Simulation summary

Crystal  Space group  System  Functional  Remark  Result  expt.
YNbO4  P2/c  H substituting for O (4-fold site), 1 in 16  GGA-PBEsol  doubtful: it includes the strain energy of another functional's geometry  substitution energy E_sub 5.10 eV  -
C  Fmmm  P substituting for C, 1 in 48  rVV10  doubtful: the cells may differ in a second way, such as a distortion that only some of them made, so their differences needn't come from the stated change  lattice parameter c 6.918 Å; ΔV_atom/V_atom 3.863 %  -
NiCu2  No. 225  -  GGA-PBE  -  E_f 0.44 eV atom⁻¹  -
rhombohedral indium(II) selenide  -  free-standing 2D crystal, 1L  PBE0@PBE  -  valence band maximum below the vacuum level 6.82 eV  -
Sr2ZrTiO6  No. 87  neutral Zr_Sr, 40-site supercell  r²SCAN  -  mean radial displacement of the defect's first coordination shell (positive outward) -0.139 Å; largest displacement magnitude among host-lattice atoms 0.819 Å  -
ScAlN2  No. 8  Ge_Al (site 3 of 3), on 1 of 9 sublattice sites  r²SCAN  -  unit-cell parameter a 10.06 Å; b lattice parameter 3.018 Å; lattice parameter c 8.684 Å; mean distance between the dopant and its 6 nearest neighbours 2.089 Å; ΔV_atom/V_atom 0.258 %  -
TiAl  P-3m1  -  GGA-PBE  -  E_f -0.16 eV atom⁻¹  TiAl (P4/mmm): formation enthalpy = -70.2 kJ/mol
pyrite-type platinum diphosphide  No. 205  -  GGA-PBE  doubtful: it includes the strain energy of another functional's geometry  E_f -0.69 eV atom⁻¹  -
tungsten monophosphide (WP)  No. 187  -  PET-OMAD-S (machine-learned potential)  -  E_f -0.49 eV atom⁻¹  -
LaYNb2O8  No. 5  Sn_Nb (site 2 of 2), on 1 of 4 sublattice sites  GGA-PBEsol  -  unit-cell parameter a 7.176 Å; b lattice parameter 11.13 Å; lattice parameter c 5.154 Å; mean distance between the dopant and its 4 nearest neighbours 2.001 Å; ΔV_atom/V_atom 0.929 %  -
wurtzite cadmium monoxide  -  (11-20) slab, t_film = 7.3 Å  LDA  -  E_vac − E_CBM 5.65 eV  -
Li2Sn5  No. 127  (100) slab, t_film = 15.3 Å  GGA-PBEsol  -  electron work function 3.79 eV  -
Si3C2Sn  No. 156  -  GGA-PBE  -  elastic stiffness constant C33 281.1 GPa; elastic stiffness constant C44 45.00 GPa  -
vanadium aluminium carbide MAX phase  No. 194  Zn_Al, doped with 12.5% zinc  GGA-PBE  -  DOS within ~0.4 eV of EF 0.574 states/eV per atom  -
6H-zinc monosulfide  -  Cu_Zn (site 2 of 3), on 1 of 18 sublattice sites  GGA-PBEsol  -  computed largest spacing between adjacent energy levels near the Fermi level 1.762 eV; computed gap between the highest occupied and lowest unoccupied levels 0.000 eV  undoped ZnS (6H, P63mc): band gap = 3.84 eV
Ga3Al2As5  No. 8  Zn_Ga (site 2 of 2), on 1 of 9 sublattice sites  GGA-PBE  -  unit-cell parameter a 7.019 Å; b lattice parameter 20.36 Å; lattice parameter c 4.058 Å; mean distance between the dopant and its 4 nearest neighbours 2.473 Å; ΔV_atom/V_atom -0.292 %  -
Pt2GeSi  No. 26  -  PET-OMat-S (machine-learned potential)  -  atomic volume 16.1 A^3/atom  -
KLiMnO2  C2/m  neutral O vacancy (5-fold site), 30-atom cell  r²SCAN  -  maximum atom-resolved spin moment 4.381 Bohr magnetons  -
TiSiGe  No. 22  (110) slab, t_film = 4.2 Å  GGA-PBE  doubtful  DOS within ~0.2 eV of EF 0.409 states/eV per atom  -
ZrTiSi4  No. 22  -  PET-OMAD-S (machine-learned potential)  -  E_f -0.63 eV atom⁻¹  -
clinopyroxene MgGeO3  C2/c  -  GGA-PBE  -  shortest interatomic distance d_min 1.727 Å  -
In4SbAsP2  No. 111  -  PBE+D3(BJ)  -  bulk modulus K 55 GPa  -
stibnite diantimony trisulfide  No. 62  free-standing 2D crystal, 3 layers thick  PBE+D3(BJ)  -  E_vac − E_CBM 4.15 eV  -
VSnSe4  No. 10  free-standing 2D crystal, 2 layers thick  r2SCAN+D3(BJ)  -  mean nearest-neighbor separation 2.553 Å; thickness t measured between outermost atomic centres 9.141 Å; average layer-to-layer distance 6.027 Å  -
SnBiSbTe4  No. 160  free-standing 2D crystal, 2 layers thick  GGA-PBE  -  computed E_gap 0.43 eV  -
InGaS2  No. 160  free-standing 2D crystal, 1L  PBE+D3(BJ)  doubtful  valence band maximum below the vacuum level 6.55 eV  -
Nb2Cr2CN  No. 99  (110) slab, t_film = 8.6 Å  GGA-PBEsol  doubtful  electron work function 4.21 eV  -
SrCaAsI  No. 25  -  r²SCAN  -  unit-cell parameter a 4.886 Å; b lattice parameter 4.979 Å; lattice parameter c 7.346 Å  -
CuAl  Pm-3m  -  LDA  -  DOS within ~0.4 eV of EF 0.323 states/eV per atom  -
Al2PAs  R3m  (11-20) surface, 17.9 Å film  HSE  -  computed min. direct gap 2.163 eV  -
Fe2Ni  No. 164  (10-10) slab, t_film = 13.5 Å  PW91  doubtful: it includes the strain energy of another functional's geometry  E_surf 2.43 J/m^2  -
Co2NiSi6  No. 71  -  GGA-PBE  doubtful: it includes the strain energy of another functional's geometry  E_f -0.44 eV atom⁻¹  -